Computed values

We ran MACE-MPA-0 (machine-learned potential) on AcCuTeO6 in P312, No. 149 (under +2.4% shear between [11-20] and [0001]) and found that its strain-induced change in total energy is 1.217 meV/atom and its stress in shear is 1.147 GPa.
We ran MS-B86bl on barium monosilicide in Cmcm, No. 63 and found that its formation energy from the elements is -0.43 eV atom⁻¹. In experiments on BaSi (Cmcm), the formation enthalpy is -100.2 kJ/mol (powder, Knudsen effusion vapour pressures).
We ran MACE-MPA-0 (machine-learned potential) on Al2BAs3 in P3m1 (+3% biaxial strain in the (0001) plane, other dimensions held) and found that its strain-induced change in total energy is 20.65 meV/atom and its average in-plane stress (tensile positive) is 5.118 GPa.
When YHfAu4 in P4/mmm, No. 123 is calculated with rev-vdW-DF2, the average volume per atom is 19.4 Å³ per atom.
When AlSc3Ru2 in P4/mmm, No. 123 is calculated with PBEsol, the ab-plane ρ × λ is 10.01 10⁻¹⁶ Ω m², the bulk resistivity × MFP, c direction is 14.96 10⁻¹⁶ Ω m², the VRH Poisson's ratio is 0.285, the longitudinal sound velocity v_l (polycrystalline) is 5.809 km s⁻¹, the polycrystalline shear wave velocity is 3.188 km s⁻¹ and the θ_D from the mean sound velocity is 411.7 K.
We ran HSE06 on Rh2In2Sn in P-3m1 and found that its B_0 is 137 GPa.
We ran rMS-RPBEl on NbZr2CN2 in I4mm, No. 107 (constrained to the HfZr2CN2 lattice) and found that its density of states N(E) averaged over approximately E_F ± 0.2 eV is 0.321 states/eV per atom.
We ran GAM on HfTaAg in P4/nmm, No. 129 and found that its formation energy from the elements is 0.06 eV atom⁻¹.
We ran r2SCAN on SnSi5As8 in Pm (remark: doubtful: the result may have an error that comes from the set-up or the analysis) and found that its first-shell ⟨d⟩ at the As site is 2.377 Å.
When Hg2Tl4ClF3 in C222, No. 21 is calculated with PBEsol (remark: doubtful: the cell and its end members may not have kept one structure), the enthalpy of mixing ΔH_mix from the I4/mmm end members HgTl2F2 and HgTl2Cl2 is 32.42 meV/atom.
We ran HSE06 on WC-type molybdenum monophosphide (under +3.6% shear between [11-20] and [0001]) and found that its density of states N(E) averaged over approximately E_F ± 0.2 eV is 0.287 states/eV per atom, its Fermi-surface average of v_F is 7.873 10⁵ m/s, its strain-induced change in total energy is 10.90 meV/atom and its stress in shear is 6.882 GPa.
We ran r2SCAN+D3(BJ) on TiSn3S6Te2 in P3m1, No. 156 and found that its unit cell dimension a is 3.692 Å, its unit-cell edge length c is 24.64 Å, its density ρ is 4.862 g/cm^3, its mean nearest-neighbour distance is 2.598 Å, its shortest bond length from Te to its first coordination sphere is 2.814 Å and its longest Te bond length in the first coordination shell is 2.885 Å.
We ran r2SCAN on Ta2NiIrPt2Zn2 in C222, No. 21 and found that its average volume per atom is 14.6 Å³ per atom.
We ran HSE06 on MgCN2 in R-3m (-1% uniaxial strain along [0001]) and found that its average volume per atom is 10.8 Å³ per atom.
We ran PET-OMat-S (machine-learned potential) on AuCuSb in F-43m, No. 216 (constrained to the AuSnSb lattice) (remark: without LO-TO splitting) and found that its highest phonon wavenumber at q = 0 (without LO–TO splitting) is 67 1/cm.
When B2Cl3I3 in P-6, No. 174 (pressurized to 1.5 GPa) is calculated with HSE06+D3, the computed E_g (direct) is 3.597 eV.
When CdMg2Se2Te in Cmc21, No. 36 is calculated with r2SCAN, the lowest zone-center optical phonon frequency (negative if imaginary) is 41.27 1/cm, the direction-averaged lattice contribution to the thermal conductivity at 300 K is 5.002 W/mK and the average κ_L at 300 K (isotopically pure) is 5.142 W/mK.
When TiHfC2 in R-3m, No. 166 is calculated with MACE-MPA-0 (machine-learned potential), the lowest zone-center optical phonon frequency (negative if imaginary) is 179.1 1/cm.
When wurtzite magnesium telluride is calculated with evGW@r2SCAN, the computed bandgap energy is 3.99 eV. In the lab, it shows a band gap of 3.49 eV (β, wurtzite, direct).
When SrMgZnSi2 in I-4m2, No. 119 is calculated with PBEsol, the formation energy from the elements is -0.34 eV atom⁻¹.
We ran PBEsol on CaRh2B2 in Fddd, No. 70 and found that its room-temperature resistivity is 39.9 μΩ cm.
We ran r2SCAN+SOC on Sc4Se3STe2 in C2, No. 5 and found that its formation energy from the elements is -1.82 eV atom⁻¹.
We ran PET-MAD-S 1.6 (machine-learned potential) on Sc2SbSe in P-6m2, No. 187 (remark: without LO-TO splitting) and found that its highest phonon wavenumber at q = 0 (without LO–TO splitting) is 271 1/cm.
We ran rev-vdW-DF2 on TiNbRu3Ga in Amm2 (+1.5% uniaxial strain along [001]) and found that its density of states N(E) averaged over approximately E_F ± 0.2 eV is 0.206 states/eV per atom.